When Nb₈AsP₇ (#5) (+1.5% strain along the [100] axis, no transverse cell relaxation) is calculated with GGA-PBE, the energy relative to the unstrained cell is 4.426 meV/atom and the uniaxial stress, positive in tension is 5.897 GPa.
We ran GGA-PBE on Zr₂TiSnS₈ (#12) and found that its shortest distance from Ti to its first shell of neighbours is 2.460 Å and its longest distance from Ti to its first shell of neighbours is 2.471 Å.
We ran HSE06@PBE on Al₃P₂As (#156) ((0001)-plane biaxial strain: -2.4%, cell clamped out of plane) and found that its computed smallest direct gap is 3.188 eV.
We ran revTPSS on ScAl₂N₃ (#156) and found that its volume is 11.9 Å³ per atom.
When In₂NSb (#160) (uniaxial [112̄0] strain of +1.5%) is calculated with r²SCAN, the lattice constant a is 3.949 Å, the lattice constant c is 21.32 Å, the density is 6.259 g/cm³, the mean distance to the nearest neighbour is 2.348 Å, the shortest distance from Sb to its first shell of neighbours is 2.756 Å and the longest distance from Sb to its first shell of neighbours is 2.920 Å.
We ran RPBE on LaYAl₂O₆ (#155) (at a pressure of 8 GPa) and found that its computed smallest direct gap is 4.641 eV.
When SrCu₂Ga (#166) (uniaxial [0001] strain of -1%) is calculated with r²SCAN, the mean transverse strain is 0.066 %.
We ran LDA on ilmenite-type MgSnO3 (R-3) (at 2.5 GPa) and found that its hole mass (harmonic mean over directions) is 1.906 m_e.
When CoCu (#187) is calculated with GGA-PBE, the density of states within about 0.2 eV of the Fermi level is 0.976 states/eV per atom, the mean Fermi velocity is 3.293 10⁵ m/s, the spin polarisation near the Fermi level is -66.21 % and the largest spin moment on one atom is 1.693 μB.
When InGa₅Al₂N₈ (#119) is calculated with r²SCAN, the hole mass (harmonic mean over directions) is 0.495 m_e.
When Fe₂NiB₃ (#63) ((001)-plane biaxial strain: -4.5%, cell clamped out of plane) is calculated with GGA-PBE, the mean distance to the nearest neighbour is 1.903 Å, the shortest distance from B to its first shell of neighbours is 1.787 Å and the longest distance from B to its first shell of neighbours is 2.121 Å.
When LiMnRhO₄ (#74) is calculated with PBE+U, the net moment is 0.43 μB per atom.
When LuAlGeO₅ (#38) (at a pressure of 6 GPa) is calculated with r²SCAN, the computed band gap is 3.21 eV.
As measured, unstrained NbN (Fm-3m) has a shear modulus of 165 GPa (Voigt average of elastic constants measured by neutron scattering), a Young's modulus of 400 GPa (sound velocity), a C11 of 608 GPa (295 K, neutron scattering), a C12 of 134 GPa (295 K, neutron scattering), a C44 of 117 GPa (295 K, neutron scattering) and a Poisson's ratio of 0.26 (sound velocity). We ran MACE-MPA-0 (machine-learned potential) on delta-NbN (with the lattice vectors of ZrN) and found that its shear modulus (Hill average) is 42.00 GPa, its Young's modulus (Hill average) is 115.5 GPa, its elastic constant C11 is 298.3 GPa, its elastic constant C12 is 83.27 GPa, its elastic constant C44 is 19.65 GPa and its Poisson's ratio (Hill average) is 0.376.
We ran GGA-PBE on FePtPdNi (#47) (biaxially strained by -1.2% in the (001) plane) and found that its longest distance from Pd to its first shell of neighbours is 2.729 Å and its strain normal to the (001) plane is 1.343 %.
We ran GGA-PBE on rock-salt PbTe (Fm-3m) (-0.5% biaxial strain in the (001) plane) and found that its energy relative to the unstrained cell is 0.644 meV/atom and its mean in-plane stress, positive in tension is -0.551 GPa.
Measurements on Sb2WO6 (P-1) find a band gap of 2.38 eV (nanostructure, UV-vis absorption edge of a suspension). When Sb₂WO₆ (#41) is calculated with PBE0@PBE, the computed smallest direct gap is 2.984 eV.
We ran PET-OMat-S (machine-learned potential) on PbSi₅Ge₆ (#156) and found that its shear modulus (Hill average) is 33.40 GPa, its Young's modulus (Hill average) is 84.90 GPa, its elastic constant C11 is 112.8 GPa, its elastic constant C12 is 28.86 GPa, its elastic constant C13 is 43.92 GPa and its elastic constant C33 is 97.57 GPa.
As measured, Pd (Fm-3m) has a bulk modulus of 180.8 GPa (298 K, isothermal). We ran GGA-PBE on Pd and found that its bulk modulus is 168 GPa.
We ran GGA-PBE on Ni₂AuCuSn₄ (#10) and found that its density of states within about 0.2 eV of the Fermi level is 0.432 states/eV per atom.
When Sc2Hf5ZrN2 (Amm2) (-2.25% biaxial strain in the (100) plane) is calculated with GGA-PBEsol, the density of states within about 0.2 eV of the Fermi level is 0.653 states/eV per atom, the energy relative to the unstrained cell is 16.60 meV/atom and the mean in-plane stress, positive in tension is -6.705 GPa.
We ran PET-OMat-S (machine-learned potential) on Ir₂GeSi (#123) and found that its energy of formation is -0.26 eV per atom.
We ran GFN1-xTB (tight binding) on W₂Mo₂S₃Se₅ (#6) (biaxially strained by -2.4% in the (001) plane) and found that its energy relative to the unstrained cell is 13.20 meV/atom and its mean in-plane stress, positive in tension is -4.941 GPa.
When Pb2SrInO6 (Fm-3m) is calculated with GGA-PBEsol, the density of states within about 0.2 eV of the Fermi level is 1.029 states/eV per atom.